First-principles data

| Compound | Space group | System | Method | Remark | Result | experimental value |
|---|---|---|---|---|---|---|
| Ge3Si3N8 | No. 5 | +3% equibiaxial strain in (001) | PBEsol | - | volume 10.9 Å³ per atom | - |
| orthorhombic ZnGeN2 | No. 33 | +1.5% equibiaxial strain in (001) | HSE06@PBE | - | calculated band gap 3.04 eV | unstrained ZnGeN2 (Pna21): band gap = 3.2 eV (powder, diffuse reflectance at room temperature) |
| Ga2Al3P5 | No. 5 | - | PET-OMat-S (machine-learned potential) | - | volume 20.9 Å³ per atom | - |
| rock-salt SiC | Fm-3m | - | GFN1-xTB (tight binding) | - | shear modulus (Hill average) 203.2 GPa; Young's modulus (Hill average) 475.1 GPa; elastic constant C11 448.3 GPa; elastic constant C12 135.0 GPa; elastic constant C44 241.8 GPa; Poisson's ratio (Hill average) 0.169 | SiC (phase not stated): Young's modulus = 470 GPa (293 K), Poisson's ratio = 0.19 (ceramic, sintered); SiC (α, P63mc): shear modulus = 191 GPa (polycrystal, dynamic resonance) |
| α-Ta2C | No. 164 | +1.2% equibiaxial strain in (0001) | PBE | - | density of states at the Fermi level 0.235 states/eV per atom; mean Fermi velocity 4.304 10⁵ m/s | - |
| Ti2Ta3Nb3C4 | P3m1 | -0.5% uniaxial strain along [0001] | r2SCAN | - | lattice constant a 3.107 Å; lattice constant c 19.67 Å; density 9.752 g/cm³; mean distance to the nearest neighbour 2.177 Å; shortest distance from C to its first shell of neighbours 2.156 Å; longest distance from C to its first shell of neighbours 2.193 Å | - |
| AlAs | No. 216 | keeping the AlP lattice | GW (G0W0 from PBE) | - | calculated smallest direct gap 3.700 eV | unstrained AlAs (zincblende, F-43m): smallest direct gap = 3.14 eV (300 K, transmission) |
| Ta3W3N4 | No. 99 | [110] axis strained uniaxially by -0.5% | SCAN | - | density of states within about 0.2 eV of the Fermi level 0.263 states/eV per atom | - |
| La2YAl3O9 | No. 123 | +0.75% equibiaxial strain in (001) | r2SCAN | - | strain normal to the (001) plane -0.529 % | - |
| Co2Ni2GeSi3 | Pm | +1.6% biaxial strain in the (001) plane | WC | - | density of states within about 0.2 eV of the Fermi level 0.382 states/eV per atom; energy relative to the unstrained cell 5.746 meV/atom; mean in-plane stress, positive in tension 4.737 GPa | - |
| Cu2NiS3 | No. 187 | keeping the Cu2NiSe3 lattice | r2SCAN | - | magnetic moment 0.23 μB per atom | - |
| w-BN | - | [1-100] axis strained uniaxially by +1.2% | revPBE | - | hole mass (harmonic mean over directions) 0.696 m_e; energy relative to the unstrained cell 2.306 meV/atom; uniaxial stress, positive in tension 10.38 GPa | - |
| Zn6S3Se2Te | No. 156 | - | PET-MAD-S 1.6 (machine-learned potential) | - | volume 22.1 Å³ per atom | - |
| IrPd3 | No. 187 | under 6 GPa pressure | SCAN | - | density of states at the Fermi level 1.621 states/eV per atom | - |
| Ba2ZrTiO6 | No. 123 | [001] axis strained uniaxially by +1% | r2SCAN | doubtful | electron effective mass 0.75 electron masses | - |
| TaNbN2 | No. 156 | - | PET-MAD-S 1.6 (machine-learned potential) | - | shear modulus (Hill average) 61.81 GPa; Young's modulus (Hill average) 170.7 GPa; elastic constant C11 287.4 GPa; elastic constant C12 195.4 GPa; elastic constant C13 159.7 GPa; elastic constant C33 619.5 GPa | - |
| AlNb3 | No. 225 | - | PBEsol | - | density 7.432 g/cm³; mean distance to the nearest neighbour 2.810 Å; lattice constant a 6.489 Å; mean distance from the Nb site to its 8 nearest neighbours 2.810 Å | AlNb3 (A15, Pm-3n): density = 7.3 g/cm³ |
| Si2GeO6 | C222 | - | r2SCAN | - | electron effective mass 0.54 electron masses | - |
| Ga7AlAs8 | P3m1 | - | PBEsol | - | volume 22.7 Å³ per atom | - |
| Re | No. 194 | [0001] axis strained uniaxially by +2% | PET-MAD-S 1.6 (machine-learned potential) | - | lowest optical phonon at the zone centre (negative if imaginary) 77.17 cm⁻¹ | - |
| ScInN2 | No. 123 | - | PBE | - | shear modulus (Hill average) 111.5 GPa; Young's modulus (Hill average) 276.6 GPa; elastic constant C11 354.6 GPa; elastic constant C12 66.89 GPa; elastic constant C13 120.2 GPa | - |
| Pb2SSe | No. 166 | +1.5% (0001) biaxial strain, out-of-plane dimension fixed | r2SCAN | - | calculated band gap 0.70 eV | unstrained PbS0.5Se0.5 (alloy, Fm-3m): band gap = 0.33 eV (300 K) |
| PrN | Fm-3m | +1% biaxial strain in the (001) plane | HSE06 | doubtful: the cells may be in different spin or electronic states, so their differences needn't come from the stated change | calculated band gap 0.00 eV | unstrained PrN (Fm-3m): smallest direct gap = 1.03 eV (optical absorption edge) |
| TaVSe5 | No. 6 | - | PET-OMAD-S+D3(BJ) (machine-learned potential) | - | volume 24.4 Å³ per atom | - |
| zinc-blende SiGe | No. 216 | - | PW91 | - | calculated band gap 0.58 eV | Si0.5Ge0.5 (alloy, amorphous): optical gap = 1.43 eV (film, hydrogenated a-Si,Ge:H, about 50 at.% Ge, magnetron sputtered, Tauc plot) |
| AlGa2P3 | No. 119 | +2% equibiaxial strain in (001) | SevenNet-l3i5 (machine-learned potential) | - | energy relative to the unstrained cell 5.474 meV/atom; mean in-plane stress, positive in tension 2.086 GPa | - |
| PbOsAs2 | R3m | at 4 GPa | PET-OMat-S (machine-learned potential) | - | volume 25.2 Å³ per atom | - |
| AuCuIn | No. 63 | -2% equibiaxial strain in (001) | PBE | - | lattice constant a 3.196 Å; lattice constant b 14.08 Å; lattice constant c 4.616 Å; density 12.00 g/cm³; mean distance to the nearest neighbour 2.721 Å; shortest distance from Cu to its first shell of neighbours 2.712 Å | - |
| tetragonal BaTiO3 | P4mm | on the lattice of PbTiO3 | PBEsol | - | calculated band gap 1.89 eV | unstrained BaTiO3 (perovskite, P4mm): band gap = 3.3 eV (approximate) |
| TiW | Pm-3m | -0.5% biaxial strain in the (001) plane | EAM (force field) | without LO-TO splitting | highest zone-center phonon 256 cm⁻¹ | - |
| NiMoP | No. 189 | - | MACE-MPA-0 (machine-learned potential) | - | volume 12.9 Å³ per atom | volume = 12.24 Å³/atom (diffraction) |
| Li2TaPO6 | No. 146 | - | PET-OMat-S (machine-learned potential) | - | lowest optical phonon at the zone centre (negative if imaginary) 171.3 cm⁻¹ | - |